First-principles data

Calculations on In$_{2}$Ga$_{2}$STe$_{3}$ (P3m1, no. 156) ((0001) biaxial strain, ε = -3%) with HSE06+D3(BJ) yield a computed band-gap energy of 1.19 eV. With WC, we obtain for discandium carbide (Sc$_{2}$C) (P-3m1, no. 164) (+1% equibiaxial strain in (0001), other strain components zero) a computed band-gap energy of 0.00 eV. With optB88-vdW, we obtain for alpha-V2O5 (Pmmn) a computed band-gap energy of 1.80 eV. As measured, it has a band gap of 2.2 eV. Calculations on LaTiPt$_{2}$Ga (I-4m2, no. 119) with r2SCAN+SOC yield a computed band-gap energy of 0.00 eV. Calculations on AGSe (AgGaSe$_{2}$) (R-3m, no. 166) with r2SCAN+D3(BJ) yield a computed band-gap energy of 0.00 eV. When AgGaSe2 (I-42d) is measured, the band gap is 1.83 eV (direct). With HSE, we obtain for Mg$_{2}$BeO$_{3}$ (Cc, no. 9) a computed band-gap energy of 5.92 eV. With GLLB-SC, we obtain for KMgBi (P4/nmm, no. 129) a computed band-gap energy of 1.67 eV. As measured, KMgBi (P4/nmm) has a band gap of 0.02 eV (single crystal, 5.2 K, scanning tunnelling spectroscopy). Calculations on CuGa3As2Se2 (P-4m2) with HSE yield a computed band-gap energy of 0.93 eV.